* cubic CeCr4Mn3O12 (Im-3, #204), neutral Cr vacancy (V(Cr)), simulation box of 40 atoms: DFT-HSE06 (remark: not the ground state) density of states N(E) averaged over approximately E_F ± 0.4 eV 0.134 states/eV per atom, spin polarisation near the Fermi level 100 %, net spin magnetisation per cell 44 Bohr magnetons, maximum spin magnetic moment on a single atom 3.314 Bohr magnetons
* AlB2-type CrB2 (P6/mmm), Sn substituting for Cr, 5.56% Sn: DFT-r2SCAN density of states N(E) averaged over approximately E_F ± 0.4 eV 0.341 states/eV per atom, spin polarisation near the Fermi level 55.40 %, net spin magnetisation per cell 36.03 Bohr magnetons, maximum spin magnetic moment on a single atom 2.229 Bohr magnetons
* cubic perovskite BaMoO3 (Pm-3m), Te substituting for Mo, 12.5% Te: DFT-PBEsol (remark: doubtful: the cell's symmetry or starting geometry may have kept it from a lower structure) density of states N(E) averaged over approximately E_F ± 0.4 eV 0.359 states/eV per atom
* tetragonal Mg2RuPt9 (P4/mmm, #123): DFT-HSE06 density of states N(E) averaged over approximately E_F ± 0.4 eV 0.624 states/eV per atom
* MgY3C (Pm-3m): DFT-PBEsol density of states N(E) averaged over approximately E_F ± 0.4 eV 1.021 states/eV per atom
* hexagonal NbRuSi (P-62m, #189): rSCAN density of states N(E) averaged over approximately E_F ± 0.4 eV 0.647 states/eV per atom
* tetragonal Sc3Pt2Au (P4/mmm, #123), neutral Sc vacancy (V(Sc)) (8-fold site), simulation box of 24 atoms: DFT-HSE06 density of states N(E) averaged over approximately E_F ± 0.4 eV 0.446 states/eV per atom
* trigonal Hf6FeSe2 (P31m, #157): r²SCAN-L density of states N(E) averaged over approximately E_F ± 0.4 eV 0.659 states/eV per atom
* L10 NiFe: DFT-PBEsol density of states N(E) averaged over approximately E_F ± 0.4 eV 0.835 states/eV per atom, spin polarisation near the Fermi level -23.86 %, maximum spin magnetic moment on a single atom 2.538 Bohr magnetons, magnetocrystalline anisotropy per atom (positive favours an easy axis over an easy plane) 0.043 meV per atom, volumetric magnetocrystalline anisotropy K_mc (positive for easy axis, negative for easy plane) 0.645 MJ/m³, orbital magnetic moment of the most magnetic element 0.051 Bohr magnetons [measured: NiFe (L1_0, P4/mmm): magnetic anisotropy constant = 1.3 MJ/m³ (uniaxial Ku, partially ordered, order parameter 0.4); NiFe (alloy, Fm-3m): ordered moment = 2.6 μB (for Fe, neutron diffuse scattering)]
* tetragonal VRu3Si2 (P4/mmm, #123), neutral antisite Ru on the vanadium sublattice (Ru(V)), simulation box of 24 atoms: DFT-HSE06 density of states N(E) averaged over approximately E_F ± 0.4 eV 0.195 states/eV per atom, spin polarisation near the Fermi level 7.96 %, net spin magnetisation per cell 1.804 Bohr magnetons, maximum spin magnetic moment on a single atom 1.302 Bohr magnetons
* Ti2Pt3Pd3 (P63/mmc), neutral Pd-on-Ti antisite (site 1 of 2), 48-atom cell: HSE12s density of states N(E) averaged over approximately E_F ± 0.4 eV 0.306 states/eV per atom
* MnPt2Zn8 (Immm): HISS (remark: not the ground state) density of states N(E) averaged over approximately E_F ± 0.4 eV 0.234 states/eV per atom, spin polarisation near the Fermi level -3.90 %, maximum spin magnetic moment on a single atom 4.266 Bohr magnetons
* hexagonal BaPtZn (P63/mmc, #194), Al-on-Zn substitution (Al(Zn)), dopant: Al, 25%: DFT (LDA) density of states N(E) averaged over approximately E_F ± 0.4 eV 0.530 states/eV per atom
* rhombohedral Sb, Ni on a lattice site (Ni(Sb)), 1 out of 32: DFT-PBEsol density of states N(E) averaged over approximately E_F ± 0.4 eV 0.401 states/eV per atom
* triclinic ordered In0.75Al0.25Sb (P-1, #2): vdW-DF3-opt2 density of states N(E) averaged over approximately E_F ± 0.4 eV 0.578 states/eV per atom
* orthorhombic AgNi2Cu2 (Fmm2, #42): DFT-PBEsol density of states N(E) averaged over approximately E_F ± 0.4 eV 0.879 states/eV per atom, spin polarisation near the Fermi level -40.27 %, maximum spin magnetic moment on a single atom 0.485 Bohr magnetons